Simulation summary

[DFT (PBEsol)] Sc6In4GaSn (space group I4/mmm): electronic density of states near the Fermi level (within about 0.4 eV) = 0.910 states/eV per atom, VRH shear modulus G = 40.51 GPa, modulus of elasticity (Hill average) = 103.0 GPa, highest Γ-point phonon frequency of the simulation cell = 254.6 cm⁻¹, excess enthalpy over a mechanical mixture of P4/mmm Sc3In2Ga and P4/mmm Sc3In2Sn = 0.113 meV per atom, isotropic Poisson ratio (VRH) = 0.271
[PBEsol+D3(BJ)] Mg3Zn2Se2Te3 (space group R3m), +3% biaxial strain in the (10-10) plane, other dimensions held: calculated min. direct gap = 0.661 eV
[DFT (PBEsol)] LiSrSb (space group P-6m2): cell volume per atom = 27.8 Å³ per atom [experiment: LiSrSb (Pnma): volume = 27.29 Å³/atom (diffraction)]
[DFT (PBEsol)] TaNi2 (space group Fd-3m) (remark: without LO-TO splitting): highest optical phonon frequency at Γ = 408 cm⁻¹
[PET-MAD-S 1.6 (machine-learned potential)] In6PSb5 (space group C222): VRH shear modulus G = 21.55 GPa, modulus of elasticity (Hill average) = 55.89 GPa, highest Γ-point phonon frequency of the simulation cell = 279.4 cm⁻¹, isotropic Poisson ratio (VRH) = 0.297, HV (empirical estimate) = 3.254 GPa, vL (polycrystal) = 3.671 km/s
[PBEsol0] BaZrSb2O8 (space group P-3m1), fixed BaZrP2O8 cell: calculated min. direct gap = 5.376 eV
[hybrid DFT (HSE06)] TaRuNiCu (space group Pmmm), -1.6% biaxial strain in the (001) plane: cell volume per atom = 12.9 Å³ per atom
[PET-OMAD-S (machine-learned potential)] ordered GeTe0.75Se0.25 (space group R3m): Debye temperature ΘD from the average sound velocity = 225.8 K
[DFT-LDA] Ti3Ru3Ir2RhAl3 (space group Imm2) (remark: doubtful: it includes the strain energy of another functional's geometry): heat of formation = -0.96 eV/atom
[SCAN+rVV10] SrBi2O6 (space group P-31m), +3% biaxial strain in the (10-10) plane: calculated min. direct gap = 1.768 eV
[DFT-LDA] antiperovskite Ti3InN (remark: without LO-TO splitting): highest optical phonon frequency at Γ = 625 cm⁻¹
[DFT (PBEsol)] PdNiSn4 (space group P4/mmm): electronic density of states near the Fermi level (within about 0.4 eV) = 0.408 states/eV per atom
[PET-OMat-S (machine-learned potential)] In5Al3P4Sb4 (space group R3m): heat of formation = -0.18 eV/atom
[DFT (PBEsol)] CaRhPtO6 (space group P312) (remark: without LO-TO splitting): highest optical phonon frequency at Γ = 631 cm⁻¹
[DFT (r2SCAN)] Cu3AuZn4 (space group P4/mmm): ρ = 10.17 g cm⁻³, mean distance to the closest neighbouring atom = 2.558 Å, a-axis lattice constant = 2.984 Å, unit-cell parameter c = 11.91 Å, average Cu-site bond length (12 nearest neighbors) = 2.665 Å
[DFT (PBEsol)] Fr2MoCuI6 (space group Fm-3m) (remark: not the ground state): isotropic Poisson ratio (VRH) = 0.367, vL (polycrystal) = 2.493 km/s, polycrystalline transverse sound velocity = 1.141 km/s, Debye temperature ΘD from the average sound velocity = 116.2 K
[rVV10] hexagonal Sb2Te (space group P-3m1), under biaxial strain of +2% in the (0001) plane: cell volume per atom = 34.2 Å³ per atom
[hybrid DFT (HSE06)] BaCuAlSi2 (space group I-4m2): heat of formation = -0.32 eV/atom
[DFT (PBEsol)] MnFe2Ni (space group I4/mmm), biaxially strained by +2% in the (001) plane, cell otherwise fixed (remark: doubtful): mean distance to the closest neighbouring atom = 2.492 Å, minimum first-shell distance around Fe = 2.492 Å, maximum distance from Fe to its first-shell neighbors = 2.510 Å
[DFT (PBEsol)] HfCdNAs (space group R-3m): ρ = 8.904 g cm⁻³, mean distance to the closest neighbouring atom = 2.464 Å, a-axis lattice constant = 3.507 Å, unit-cell parameter c = 39.91 Å, average Hf-site bond length (4 nearest neighbors) = 2.106 Å
[DFT (PBEsol)] Sc2Zr3Zn2 (space group R3m): K0 = 88 GPa
[PBEsol+SOC] VIrCo (space group P6_3/mmc): electronic density of states near the Fermi level (within about 0.2 eV) = 0.736 states/eV per atom
[DFT (PBEsol)] Sc3As2S (space group P-3m1), under biaxial strain of +2.4% in the (0001) plane: lowest zone-center optical phonon frequency (negative if imaginary) = 118.0 cm⁻¹
[hybrid DFT (HSE06)] Ni4LiCu (space group P2/m): electronic density of states near the Fermi level (within about 0.4 eV) = 0.302 states/eV per atom, spin polarisation in the vicinity of the Fermi level = -28.11 %, largest atomic spin magnetic moment = 0.888 Bohr magnetons